Crystal; Symmetry; Theory; Remark; Magnetic moment per atom [Bohr magnetons per atom]; experiment
MgZrPt4; F-43m; r²SCAN; -; 0.00; -
NdScSi; I4/mmm; r2SCAN+rVV10; 4f moments left out; 0.33; -
ThO2; Fm-3m, no. 225; HSE; -; 0.00; -
SrBiSe2F; Pmn21, no. 31; r2SCAN+rVV10; -; 0.00; -
AgGa3As2Se2; P-4m2, no. 115; r2SCAN+rVV10; -; 0.00; -
Mg3CdS4; Pm-3m; r2SCAN+rVV10; -; 0.00; -
Y3CBi; Cmmm, no. 65; rev-vdW-DF2; -; 0.00; -
NaFe4As2; R-3m, no. 166; r²SCAN; the magnetic order is undecided; 0.00; -
Sr2ZnWO6; P21/c; r²SCAN; -; 0.00; -
La3HgO; Imma, no. 74; r2SCAN+rVV10; -; 0.00; -
LiSbO3; R-3, no. 148; r²SCAN; -; 0.00; -
Tm4Mn4Sn7; I4/mmm, no. 139; r²SCAN; 4f moments left out; 0.00; -
Rh2Au; P-3m1, no. 164; r²SCAN; -; 0.00; -
SrTiSi2O7; Cmcm, no. 63; r²SCAN; -; 0.00; -
AuAsS; Pca21, no. 29; r2SCAN+rVV10; -; 0.00; -
La5IrSe4; I4/mmm; r²SCAN; -; 0.00; -
Mg2SbN3; C2/m, no. 12; r²SCAN; -; 0.00; -
MgCoTi(PO4)3; R3c, no. 161; r2SCAN+U; -; 0.00; -
TbNiGe; Pnma, no. 62; r²SCAN; 4f moments left out; 0.00; -
CaCdGe2As4; I-4, no. 82; r²SCAN; -; 0.00; -
BaCa3Ti4O12; I4mm, no. 107; r2SCANh; -; 0.00; -
Ti3SnO8; Cmmm, no. 65; r2SCANh; -; 0.00; -
Er5Co2Te2; Cmcm, no. 63; r2SCAN+rVV10; "4f moments left out; the magnetic order is undecided"; 0.01; -
VFe; Fd-3m, no. 227; r²SCAN; -; 0.16; VFe (Pm-3m): net moment = 0.41 μB/atom (roughly)